KTaO3 (Pm-3m) (+2% biaxial strain in the (110) plane) was studied in r2SCAN (remark: doubtful), where its hole conductivity effective mass (directional harmonic mean) equals 1.505 mₑ. B3N2As (R32) was studied in rVV10, where its calculated electronic band gap equals 1.06 eV. Fe3Se4 (P6_3/m) was studied in PET-OMat-S (machine-learned potential), where its shear modulus (VRH average) equals 28.76 GPa, its Young's modulus (Voigt–Reuss–Hill average) equals 68.53 GPa, its C11 equals 68.56 GPa, its C12 equals 17.09 GPa, its C13 equals 19.53 GPa and its C33 equals 85.66 GPa. Hf2C (P-3m1) was studied in PBEsol, where its incompressibility equals 142 GPa. Within rev-vdW-DF2, PS3F (Pc) (+1.2% biaxial strain in the (100) plane) is found to have a mean atomic volume of 22.9 Å3/atom. Hg3MgSTe3 (R3m) was studied in PBEsol, where its incompressibility equals 42 GPa. Within B1WC, C20H18 (C2) (+3.6% biaxial strain in the (001) plane, other dimensions held) is found to have a calculated electronic band gap of 4.13 eV. ZnIn2GeO6 (R3) (-2.4% uniaxial strain along [0001]) was studied in MN15, where its calculated electronic band gap equals 5.30 eV. Within rev-vdW-DF2, HfRe2S3Se2Te (Cm) (-0.8% biaxial strain in the (001) plane) is found to have a hole conductivity effective mass (directional harmonic mean) of 1.580 mₑ, a strain-induced change in total energy of 1.641 meV/atom and an average in-plane stress (tensile positive) of -1.557 GPa. YCr2AlO6 (R3) was studied in HSEsol, where its C44 equals 120.3 GPa, its maximum site-projected spin moment equals 2.588 Bohr magnetons, its Poisson's ratio (Voigt–Reuss–Hill average) equals 0.292, its aggregate compressional wave velocity VP equals 8.335 km/s, its vt (polycrystal) equals 4.515 km/s and its Debye temperature (elastic) equals 694.5 K. Within r2SCAN, B6As5Sb (Cm) ((001) biaxial strain, ε = -2%) is found to have a mean atomic volume of 14.0 Å3/atom. SrLa2Ag3Au3 (P-62m) was studied in PBEsol, where its calculated electronic band gap equals 0.00 eV. CuS (C2/m) was studied in RPA@r2SCAN, where its E_f equals -0.25 eV/atom. Experimentally, CuS (hexagonal, P63/mmc) has a formation enthalpy of -53 kJ/mol. Within HISS, C16H16N2Se4 (P-1) is found to have a calculated electronic band gap of 2.24 eV. CSi4 (I-4m2) was studied in SCAN, where its mean density of states in a window of roughly ±0.2 eV centred on EF equals 0.064 states/eV per atom. Within B1WC, Na4MgSi2Se6 (C2) is found to have a calculated smallest valence-to-conduction band gap at the same k-point of 3.832 eV. When it is measured, the band gap is 2.85 eV (monoclinic). double perovskite Sr2CuWO6 was studied in r2SCAN, where its mean atomic volume equals 12.5 Å3/atom. In the lab, it shows a volume of 12.40 Å³/atom (diffraction). Ni8As2P (C2/m) ((001) biaxial strain, ε = +1.6%) was studied in r2SCAN+rVV10, where its mean atomic volume equals 11.4 Å3/atom. Sr2Hf2ZrO8 (C2/m) (on the lattice of Ba2Hf2ZrO8) was studied in PBEsol, where its hole conductivity effective mass (directional harmonic mean) equals 2.840 mₑ. Within PBEsol, Hf5Zr3Pt2Cu2 (Cm) (at 4.5 GPa) is found to have a mean density of states in a window of roughly ±0.4 eV centred on EF of 0.647 states/eV per atom. Within HSE06, cubic LaAlO3 (Pm-3m) is found to have a unit-cell parameter a of 3.777 angstrom, a density of 6.594 g/cm³ and an average nearest-neighbor distance ⟨dNN⟩ of 2.045 angstrom. When LaAlO3 (Pm-3m) is measured, a = 3.791 Å (cubic perovskite). When LaAlO3 (perovskite, R-3c) is measured, the density is 6.532 g/cm³ (from unit-cell volume). AlGaSnBi2 (P4_2/mmc) was studied in PBEsol+D3(BJ) (remark: doubtful: it includes the strain energy of another functional's geometry), where its energy relative to the P4/nmm ordering equals -6.864 meV/atom. NaPbHfNbO6 (F-43m) was studied in MS2 (remark: doubtful: it includes the strain energy of another functional's geometry), where its E_f equals -2.51 eV/atom. Ni2CuSn (Pmmn) was studied in r2SCAN, where its E_f equals -0.12 eV/atom. Within PBEsol, CoP2 (Pa-3) is found to have a calculated electronic band gap of 0.00 eV. In experiments on CoP2 (P21/c), the band gap is 0.34 eV (powder, temperature dependence of resistivity). Within SevenNet-l3i5 (machine-learned potential), BeZn4Se3Te2 (Imm2) is found to have a shear modulus (VRH average) of 21.27 GPa, a Young's modulus (Voigt–Reuss–Hill average) of 56.08 GPa, a Poisson's ratio (Voigt–Reuss–Hill average) of 0.318, an aggregate compressional wave velocity VP of 3.938 km/s, a vt (polycrystal) of 2.034 km/s and a Debye temperature (elastic) of 233.0 K. Within r2SCAN, Ba2PbBr3I3 (P-62c) is found to have a CBM effective mass of 0.47 mₑ. InNi5 (P-62m) was studied in r2SCAN, where its mean density of states in a window of roughly ±0.2 eV centred on EF equals 1.205 states/eV per atom, its spin polarisation near the Fermi level equals -62.67 % and its maximum site-projected spin moment equals 0.610 Bohr magnetons. Mg5ZnSe5Te (P3) was studied in HSE06, where its calculated smallest valence-to-conduction band gap at the same k-point equals 3.200 eV. In2GaSbAs4 (I-42m) was studied in PBEsol, where its E_f equals -0.02 eV/atom. Within r2SCAN+D3(BJ), Sc2Bi2Sb2Te9 (Cm) (at p = 2 GPa) is found to have a unit-cell parameter a of 20.38 angstrom, a unit-cell edge length b of 4.185 angstrom, a lattice parameter c of 14.10 angstrom, a density of 6.770 g/cm³, an average nearest-neighbor distance ⟨dNN⟩ of 2.921 angstrom and a d_min(Sc–first shell) of 2.892 angstrom. Within r2SCAN, ScMnO3 (P2_1/c) (remark: not the ground state) is found to have a maximum site-projected spin moment of 3.740 Bohr magnetons. Experiment gives ScMnO3 (hexagonal, P63cm) an ordered moment of 4 μB (for Mn, 4.2 K, approximate).